With DFT (r2SCAN), we obtain for Ga2NdSb (P4/mmm, No. 123) an average volume per atom of 23.0 A^3/atom.

Calculations on O6Ru2Sr (P-31m, No. 162) (+1.5% biaxial strain in the (11-20) plane) with DFT (r2SCAN) yield an average volume per atom of 13.9 A^3/atom.

With hybrid DFT (HSE06), we obtain for Al3InIr4Rh4Zn4 (P-42m, No. 111) an average volume per atom of 13.8 A^3/atom.

With hybrid DFT (HSE06), we obtain for AlAs2Ga4Sb3 (Imm2, No. 44) (+2% biaxial strain in the (100) plane) an average volume per atom of 27.2 A^3/atom.

As measured, Ir3Mo (P63/mmc) has a volume of 14.29 Å³/atom (diffraction). With OFR2, we obtain for D019 Ir3Mo an average volume per atom of 14.3 A^3/atom.

With DFT (r2SCAN), we obtain for CoPtNi3Al3 (P4mm) an average volume per atom of 11.9 A^3/atom.

Calculations on Cl3H4NSn (R3, No. 146) with DFT (r2SCAN) yield an average volume per atom of 20.0 A^3/atom.

With PET-OMat-S (machine-learned potential), we obtain for Hf3Ti5Zn2 (Amm2, No. 38) an average volume per atom of 18.3 A^3/atom.

With DFT (PBEsol), we obtain for RbMnCl3 (Pm-3m) an average volume per atom of 24.3 A^3/atom.

With DFT (r2SCAN), we obtain for Y5LiIn4 (P4/mmm) an average volume per atom of 26.2 A^3/atom.

With HISS, we obtain for BiBr6CsGe (P312, No. 149) an average volume per atom of 42.1 A^3/atom.

With SevenNet-0 (machine-learned potential), we obtain for Cu2LaSi2Y (P-3m1, No. 164) an average volume per atom of 20.0 A^3/atom.